Simulation summary

PdNi<sub>6</sub>Cu<sub>2</sub>Sn<sub>3</sub> [P-3m1] ((0001) in-plane biaxial strain of -1.5%) was studied in r2SCAN+rVV10, where its volume equals 13 Å³ per atom. Within HSE06@PBE, cubic perovskite BZO (+1% uniaxial strain parallel to [111]) is found to have a calculated band gap of 4.9 eV. Experiment gives unstrained BaZrO3 (perovskite, Pm-3m) a band gap of 5.0 eV (powder, optical spectroscopy). MnFe2Ni3 [P2/m] was studied in MACE-MPA-0 (machine-learned potential), where its shear modulus (Hill average) equals 85.50 GPa, its Young's modulus (Hill average) equals 217.3 GPa, its Poisson's ratio (Hill average) equals 0.271, its longitudinal speed of sound in a polycrystal equals 5.755 km/s, its transverse speed of sound in a polycrystal equals 3.226 km/s and its elastic Debye temperature equals 473.0 K. VN (vanadium mononitride) [P6<sub>3</sub>/mmc] ((0001) in-plane biaxial strain of +1.5%) was studied in r2SCAN+rVV10, where its density of states within about 0.2 eV of the Fermi level equals 0.415 states/eV per atom. PtPb<sub>4</sub> [Ccce] was studied in PBE, where its density of states within about 0.4 eV of the Fermi level equals 0.460 states/eV per atom and its highest zone-centre vibration of the computed cell equals 111.3 cm⁻¹. Within PBEsol, Nb<sub>4</sub>Zn<sub>3</sub>In<sub>6</sub>Si<sub>3</sub> [Pmm2] is found to have a density of states within about 0.4 eV of the Fermi level of 0.356 states/eV per atom. Within r2SCAN, KHF<sub>2</sub> (potassium hydrogen fluoride) [I4/mcm] (+0.75% uniaxial strain parallel to [100]) is found to have a mean electron mass of 0.57 electron masses. Within r2SCAN, Ca5Ga2As6 [Pbam] is found to have an energy of formation of -1.1 eV per atom.